{"compound": "barium scandium sulfide BaSc2S3", "space_group": "P-3m1", "method": "LDA", "remark": "doubtful: it includes the strain energy of another functional's geometry", "formation enthalpy [eV/atom]": -2.10}
{"compound": "intermetallic ZnAl", "space_group": "P4/mmm", "method": "HSE06", "remark": "doubtful: it includes the strain energy of another functional's geometry", "formation enthalpy [eV/atom]": 0.05}
{"compound": "Sn2Ge11Si3", "space_group": "Pm", "method": "PET-MAD-S 1.6 (machine-learned potential)", "formation enthalpy [eV/atom]": 0.04}
{"compound": "Cs2MgSn", "space_group": "Cmcm", "method": "SCAN", "remark": "doubtful: it includes the strain energy of another functional's geometry", "formation enthalpy [eV/atom]": -0.23}
{"compound": "intermetallic CaMg5Y4", "space_group": "P4/mmm", "method": "r2SCAN+D3(BJ)", "formation enthalpy [eV/atom]": -0.12}
{"compound": "AlSiO3", "space_group": "P-31m", "method": "r2SCAN+D4", "formation enthalpy [eV/atom]": -2.98}
{"compound": "GaSnBi", "space_group": "I4mm", "method": "PBEsol+D3(BJ)", "remark": "doubtful: it includes the strain energy of another functional's geometry", "formation enthalpy [eV/atom]": 0.01}
{"compound": "W5Ag3", "space_group": "Immm", "method": "MS1", "remark": "doubtful: it includes the strain energy of another functional's geometry", "formation enthalpy [eV/atom]": 0.63}
{"compound": "rubidium lithium chloride RbLiCl2", "space_group": "P4/nmm", "method": "HSE06", "formation enthalpy [eV/atom]": -2.01}
{"compound": "hafnium palladium germanide Hf2PdGe2", "space_group": "P4/mbm", "method": "LDA", "remark": "doubtful: it includes the strain energy of another functional's geometry", "formation enthalpy [eV/atom]": -0.74}
{"compound": "CaNiSi2", "space_group": "P63/mmc", "method": "SevenNet-0 (machine-learned potential)", "formation enthalpy [eV/atom]": -0.59}
{"compound": "titanium platinum nickel germanide Ti4Pt3NiGe4", "space_group": "P-4m2", "method": "LDA", "remark": "doubtful: it includes the strain energy of another functional's geometry", "formation enthalpy [eV/atom]": -0.84}
{"compound": "calcium magnesium titanium oxide CaMgTi2O6", "space_group": "Pmn2_1", "method": "HSE06", "formation enthalpy [eV/atom]": -3.17}
{"compound": "intermetallic YHfCu4", "space_group": "P4/mmm", "method": "AM05", "remark": "doubtful: it includes the strain energy of another functional's geometry", "formation enthalpy [eV/atom]": -0.10}
{"compound": "rhodium aluminum germanide RhAl6Ge2", "space_group": "P-62m", "method": "MS-B86bl", "remark": "doubtful: it includes the strain energy of another functional's geometry", "formation enthalpy [eV/atom]": -0.29}
{"compound": "intermetallic Ru2Co7Cu7", "space_group": "P3m1", "method": "PBEsol", "formation enthalpy [eV/atom]": 0.13}
{"compound": "intermetallic Mg2Y", "space_group": "I4_1/amd", "method": "mBEEF", "remark": "doubtful: it includes the strain energy of another functional's geometry", "formation enthalpy [eV/atom]": -0.05, "experimental value": "Mg2Y (P63/mmc): formation enthalpy = -36.01 kJ/mol (calorimetry)"}
{"compound": "strontium rhodium palladium phosphide SrRhPdP2", "space_group": "I-4m2", "method": "OFR2", "remark": "doubtful: it includes the strain energy of another functional's geometry", "formation enthalpy [eV/atom]": -0.84}
{"compound": "intermetallic RhCoAl2", "space_group": "Fm-3m", "method": "r2SCAN", "formation enthalpy [eV/atom]": -0.82}
{"compound": "WMo3S3Te5", "space_group": "Pm", "method": "HSE06", "remark": "doubtful: it includes the strain energy of another functional's geometry", "formation enthalpy [eV/atom]": -0.49}
{"compound": "Au6CuAl2", "space_group": "Fmmm", "method": "PET-OMat-S (machine-learned potential)", "formation enthalpy [eV/atom]": -0.26}
{"compound": "intermetallic Co7Ag3", "space_group": "Amm2", "method": "PBEsol", "formation enthalpy [eV/atom]": 0.30}
{"compound": "intermetallic CaTl3", "space_group": "Pm-3m", "method": "LDA", "remark": "doubtful: it includes the strain energy of another functional's geometry", "formation enthalpy [eV/atom]": -0.31}
{"compound": "calcium cobalt manganese germanide CaCoMnGe2", "space_group": "I-4m2", "method": "r2SCAN", "remark": "doubtful: it includes the strain energy of another functional's geometry", "formation enthalpy [eV/atom]": -0.42}